DFT results

Crystal & Space group & Case & Theory & Remark & Result & measured \\
\hline
W$_{2}$HgMgO$_{8}$ & #3 & - & DFT-PBE & - & electron effective mass 1.67 m_e & - \\
Ga$_{2}$Zn$_{2}$K & #129 & - & SevenNet-l3i5 (machine-learned potential) & without LO-TO splitting & maximum zone-center phonon frequency (no LO-TO splitting) 137 cm^-1 & - \\
Sn$_{3}$S$_{2}$Se & #71 & (100)-plane biaxial strain: -1% & DFT-PBEsol & - & lattice parameter a 4.137 Å; cell length b 5.756 Å; c 12.18 Å; mass per unit volume 5.716 g/cc; average distance from each atom to its closest neighbor 2.867 Å; minimum first-shell coordination distance d$_{min}$ of S 2.861 Å & - \\
MgSn & R-3m & - & PET-OMat-S (machine-learned potential) & doubtful: it relaxed to a cell whose proportions differ from the given one's by over 8%; without LO-TO splitting & maximum zone-center phonon frequency (no LO-TO splitting) 227 cm^-1 & - \\
zinc-blende HgSe & #216 & (001)-plane biaxial strain: +1.5% & DFT-PBEsol & without LO-TO splitting & maximum zone-center phonon frequency (no LO-TO splitting) 125 cm^-1 & unstrained HgSe (F-43m): highest zone-centre phonon 132 cm⁻¹ (far-infrared reflectivity) \\
CdPbSe$_{2}$ & #156 & - & DFT-PBEsol & - & lattice parameter a 4.313 Å; c 8.097 Å; mass per unit volume 6.079 g/cc; average distance from each atom to its closest neighbor 2.699 Å & - \\
Zr$_{3}$HfO$_{8}$ & #166 & under 7.5 GPa pressure & PET-OMat-S (machine-learned potential) & - & cell volume per atom 11 Å^3/atom & - \\
Al$_{2}$SeS & - & ultrathin sheet & PBE+D3(BJ) & - & calculated band gap 2.1 eV & - \\
Co4Cu & Cm & -3% uniaxial strain along [100], other dimensions held & DFT-PBEsol & - & average distance from each atom to its closest neighbor 2.387 Å; minimum first-shell coordination distance d$_{min}$ of Cu 2.392 Å; longest Cu–neighbour distance in the first coordination sphere 2.474 Å & - \\
GeSi$_{2}$N$_{4}$ & #6 & (001)-plane biaxial strain: -0.8% & DFT-PBE & - & longest Si–neighbour distance in the first coordination sphere 1.774 Å; strain component in the direction normal to (001) 0.601 % & - \\
MoNb$_{2}$Zr$_{2}$C$_{5}$ & #166 & - & DFT-r2SCAN & - & density of states within about 0.2 eV of the Fermi energy 0.320 states/eV per atom & - \\
L10 CoNi & P4/mmm & - & DFT-PBEsol & - & K$_{0}$ 236 GPa & - \\
GeSi$_{3}$ & #115 & - & DFT (LDA) & - & calculated E$_{g}$ (direct) 0.586 eV & - \\
FeSe & #129 & -1.5% [110] uniaxial strain & rev-vdW-DF2 & doubtful & density of states within about 0.2 eV of the Fermi energy 0.774 states/eV per atom; Fermi velocity averaged over the Fermi surface 2.415 10⁵ m/s; elastic strain energy 2.028 meV/atom; uniaxial stress (+ tensile, − compressive) -2.226 GPa & - \\
In$_{4}$P$_{3}$Sb & #38 & +2.4% [010] uniaxial strain & DFT-PBE & - & cell volume per atom 29 Å^3/atom & - \\
Al$_{3}$Ga$_{2}$BN$_{6}$ & #156 & - & PET-OMAD-S (machine-learned potential) & - & lowest zone-center optical phonon frequency (negative if imaginary) 94.41 cm^-1 & - \\